How well do first-principles methods describe Ca5Ni15B4 (P63/mmc)?

Volume
- calculated, r2SCAN: 12.69 Å³/atom
- expt.: 13.19 Å³/atom (diffraction)